Computed values

formula, symmetry, system, functional, result, experiment
BaMn2O3, Immm, -, HSE06, maximum local moment m_max 4.03 μ_B; magnetisation μ_0M 0.00 T; energy gain of the FM state over the most stable alternative spin configuration -91 meV per magnetic atom, "ordered moment = 4.7 μB (for Mn, roughly, at 3 K, by neutron diffraction, on a powder)"
Sc3Bi2Te, P-3m1, -, r2SCAN, mean atomic volume 26.6 Å^3/atom, -
Dy3SiS2, Immm, (001) facet, r2SCAN, surface energy σ 1.06 J/m2, -
Bi7V24AsO72, C2, -, r2SCAN, ΔH_f -2.25 eV per atom, -